Compound; Space group; Case; Method; Remark; Result; lab value
HfZr2N3; P-6m2, no. 187; on the lattice of HfNb2N3; DFT (PBEsol); -; near-Fermi-level density of states (DOS, window half-width ≈ 0.4 eV) 0.296 states/eV per atom; -
GdCu4In; F-43m, no. 216; -; HSE06 hybrid DFT; -; computed electronic band gap 0.00 eV; -
NaLi2P; R3m; -; PBEsol+D3; -; computed minimum direct band gap 0.507 eV; -
W4SeS3Te4; Pm, no. 6; -; r2SCAN+rVV10; doubtful; CBM effective mass 0.62 m_0; -
Sc2Zn3Ge; R-3m, no. 166; -; r2SCAN meta-GGA; -; "volumetric mass density 5.946 g/cm^3; mean NN distance 2.716 angstrom; cell parameter a 5.090 angstrom; unit-cell edge length c 13.39 angstrom; Zn-site bond length averaged over the 6 nearest neighbours 2.587 angstrom"; -
TiPd2Cd; P4/mmm; -; r2SCAN meta-GGA; -; heat of formation -0.54 eV/atom; -
K2CdGeSe4; I-4, no. 82; -; DFT (PBEsol); -; heat of formation -0.76 eV/atom; -
RbAuSeS2; C2/c, no. 15; -; MACE-MPA-0 (machine-learned potential); doubtful: it relaxed to a cell whose proportions differ from the given one's by over 8%; bulk modulus B 12 GPa; -
GaAlN2; Pmmn, no. 59; at 2 GPa; r2SCAN meta-GGA; -; computed electronic band gap 2.85 eV; -
CsK3AuCl3; Pm-3m; -3% biaxial strain in the (111) plane; r2SCAN meta-GGA; without LO-TO splitting; highest phonon wavenumber at q = 0 (without LO–TO splitting) 170 cm⁻¹; -
BiNbO4; P2/c; -; DFT (PBEsol); without LO-TO splitting; highest phonon wavenumber at q = 0 (without LO–TO splitting) 730 cm⁻¹; BiNbO4 (Pnna): highest zone-centre phonon 894 cm⁻¹ (powder, Raman scattering at room temperature)
Au3Cu5; Cmmm, no. 65; -1.2% biaxial strain in the (001) plane; EAM (force field); without LO-TO splitting; highest phonon wavenumber at q = 0 (without LO–TO splitting) 230 cm⁻¹; -
D022 MoNi3; -; -; vdW-DF2; -; "near-Fermi-level density of states (DOS, window half-width ≈ 0.2 eV) 0.888 states/eV per atom; average vF 2.765 10⁵ m/s"; -
NbMoCo2; Cmmm, no. 65; -; MACE-MPA-0 (machine-learned potential); without LO-TO splitting; highest phonon wavenumber at q = 0 (without LO–TO splitting) 234 cm⁻¹; -
YAu5; F-43m, no. 216; -; MACE-MPA-0 (machine-learned potential); -; heat of formation -0.44 eV/atom; -
Ca2CdTeO6; R3, no. 146; -; DFT (PBEsol); -; "lowest q = 0 optical phonon frequency ν_opt (minus sign if imaginary) 120.6 cm⁻¹; average high-frequency dielectric constant 4.230; directionally averaged long-wavelength refractive index 2.057; optical birefringence (extraordinary minus ordinary) -0.020"; -
GaAl2As3; C222, no. 21; on the lattice of GaAl2P3; r2SCAN meta-GGA; -; computed electronic band gap 1.61 eV; -
Pt2RhCu3; P4/mmm, no. 123; -; r2SCAN+D3(BJ); -; "near-Fermi-level density of states (DOS, window half-width ≈ 0.2 eV) 0.886 states/eV per atom; spin polarization ratio near the Fermi energy -42.16 %; largest atomic spin magnetic moment 0.908 μ_B"; -
Cu2HgTiS4; I-42m, no. 121; -; HSE06 hybrid DFT; -; heat of formation -0.72 eV/atom; -
vanadium(IV) telluride; P-6m2, no. 187; -; DFT-LDA; -; magnetic moment 0.30 μ_B/atom; -
Zn2PtAg; P4/mmm, no. 123; -; rev-vdW-DF2; doubtful; average vF 10.44 10⁵ m/s; -
BeCuAuSiSe4; I-4; -; SCAN; -; computed electronic band gap 0.57 eV; -
PtRuNi2Si2; P4mm, no. 99; -; DFT (PBEsol); -; "elastic modulus C33 395.1 GPa; elastic modulus C44 86.77 GPa; isotropic Poisson ratio (VRH) 0.376"; -
SnSi2; P3m1, no. 156; +3.6% biaxial strain in the (0001) plane, other dimensions held; GFN1-xTB (tight binding); -; "elastic strain energy 26.51 meV atom⁻¹; average in-plane stress (tensile positive) 4.300 GPa"; -
Y2Ag4GaSi3; Amm2; -; r2SCAN meta-GGA; -; volume per atom 18.6 Å^3/atom; -
Ta2RuV2N5; P3m1, no. 156; -; DFT (PBEsol); -; lowest q = 0 optical phonon frequency ν_opt (minus sign if imaginary) -174.7 cm⁻¹; -
MnFeZnAl3; I4/mmm, no. 139; on the lattice of MnFeAgAl3; DFT (PBEsol); -; lowest q = 0 optical phonon frequency ν_opt (minus sign if imaginary) 90.43 cm⁻¹; -
Y3As2Bi; P-3m1, no. 164; -1.6% biaxial strain in the (0001) plane; PET-OMat-S (machine-learned potential); -; volume per atom 26.4 Å^3/atom; -
AgCu5; Cmmm, no. 65; -; DFT (PBEsol); -; lowest q = 0 optical phonon frequency ν_opt (minus sign if imaginary) 122.1 cm⁻¹; -
Mn6GaSn2Si3; Cmmm, no. 65; at 4 GPa; DFT-LDA; -; "near-Fermi-level density of states (DOS, window half-width ≈ 0.4 eV) 1.125 states/eV per atom; spin polarization ratio near the Fermi energy -20.90 %; largest atomic spin magnetic moment 1.198 μ_B"; -
HfV2C2; R-3m; -; MACE-MPA-0 (machine-learned potential); without LO-TO splitting; highest phonon wavenumber at q = 0 (without LO–TO splitting) 530 cm⁻¹; -
CrMn2Ni; P4/mmm, no. 123; +1.5% uniaxial strain along [100]; PBEsol+DMFT; -; "maximum dynamically screened moment of a d shell in the paramagnetic state 3.444 μ_B; max. instantaneous d moment 3.627 μ_B"; -